Computed values

LuAuSn [F-43m] by DFT (PBEsol) → ν$_H$ 0.289, isotropic aggregate V$_P$ 3.714 km/s, polycrystalline shear wave velocity 2.022 km/s, Debye temperature derived from elastic moduli 234.4 K
Hf$_2$CuAl [P4/mmm], in the Ti$_2$CuAl lattice by DFT (PBEsol) → compression modulus 218 GPa
TaAl3 [P4/mmm] by PET-OMAD-S (machine-learned potential) → compression modulus 107 GPa
Al3NP2 [P3m1] by PET-OMat-S (machine-learned potential) → C44 42.81 GPa, ν$_H$ 0.294, empirically predicted hardness H$_V$ 6.852 GPa, isotropic aggregate V$_P$ 7.842 km/s, polycrystalline shear wave velocity 4.237 km/s, Debye temperature derived from elastic moduli 545.6 K
ThCr2Si2-type BaCu$_2$S$_2$ by AM05 → mean atomic volume 18.6 Å3/atom [expt.: BaCu2S2 (Pnma): volume = 19.67 Å³/atom (diffraction)]
wurtzite CdTe [P63mc] by DFT (PBEsol) → C13 28.30 GPa, C33 71.49 GPa, C44 11.82 GPa, ν$_H$ 0.351, isotropic aggregate V$_P$ 3.218 km/s, polycrystalline shear wave velocity 1.540 km/s [expt.: CdTe (F-43m): longitudinal speed of sound = 3.08 km/s; CdTe (zincblende, F-43m): Poisson's ratio = 0.41, transverse speed of sound = 1.7 km/s (300 K)]
CdCS3 [R-3c] by DFT (PBEsol) → hole eff. mass (directional harmonic avg.) 0.882 m0, G$_{Hill}$ 18.76 GPa, Young's modulus (Voigt–Reuss–Hill average) 50.49 GPa, C11 102.5 GPa, C12 52.68 GPa
rock-salt KF by PET-OMAD-S (machine-learned potential) → isotropic aggregate V$_P$ 4.628 km/s, polycrystalline shear wave velocity 2.636 km/s, Debye temperature derived from elastic moduli 328.6 K [expt.: longitudinal speed of sound = 4.641 km/s (298 K), transverse speed of sound = 2.571 km/s (rock salt, 295 K, Hill average of single-crystal constants, ultrasonic pulse), Debye temperature = 336 K (from elastic constants at 4.2 K)]
fluorite-type AuGa$_2$, in the PtGa$_2$ lattice by DFT (r2SCAN) → Debye temperature derived from elastic moduli 170.2 K [expt.: unstrained AuGa2 (Fm-3m): Debye temperature = 140 K (from 197Au recoil-free fraction, Mössbauer recoil-free fraction)]
Ru$_2$Cu [P-3m1], in the Ru$_2$Ir lattice by DFT (PBEsol) → average nearest-neighbor distance 2.614 angstrom, mean distance d$_{avg}$ of the 12 nearest atoms from the Cu site 2.702 angstrom
rhombohedral Al$_4$C$_3$ [R-3m], ε$_{biax}$ = -2.4% in the (0001) plane by rSCAN → theoretical electronic band gap 1.60 eV [expt.: unstrained Al4C3 (R-3m): band gap = 3.0 eV (approximate value)]
beta1-Ni$_3$Si, uniaxial [111] strain of -0.8% by GFN1-xTB (tight binding) → lowest ω$_{opt}$(Γ) (< 0 if imaginary) -46.94 1/cm
β-cristobalite SiO$_2$ [I-42d], under 8 GPa pressure by DFT-LDA → average electron effective mass 0.73 m0 [expt.: SiO2 (amorphous): electron mass = 0.5 m_e (film, tunnelling effective mass, thermally grown thin oxide, Fowler-Nordheim tunnelling)]
lonsdaleite Si by DFT (PBEsol) (remark: without LO-TO splitting) → highest Γ-point phonon frequency 503 1/cm [expt.: highest zone-centre phonon = 516 cm⁻¹ (4-layer polytype, powder, Raman at room temperature)]
bcc Rb, under 8 GPa pressure by PET-OMAD-S (machine-learned potential) → mean atomic volume 39.2 Å3/atom [expt.: Rb (Im-3m) at ambient pressure: volume = 88.37 Å³/atom (77 K, diffraction)]
rock-salt LaAs by DFT (r2SCAN) → calculated density 5.956 g/cm³, average nearest-neighbor distance 3.101 angstrom, a-axis length 6.201 angstrom, mean distance d$_{avg}$ of the 6 nearest atoms from the As site 3.101 angstrom [expt.: a = 6.137 Å (NaCl type)]